First-principles data

Experimentally, MoSe2 (R3m) has an optical gap of 1.54 eV (nanostructure, 1 layer, photoluminescence).
Task: estimate the rev-vdW-DF2 result for 3R-MoSe<sub>2</sub> (-1.6% uniaxial strain along [0001]).
Answer: calculated E<sub>gap</sub> 0.74 eV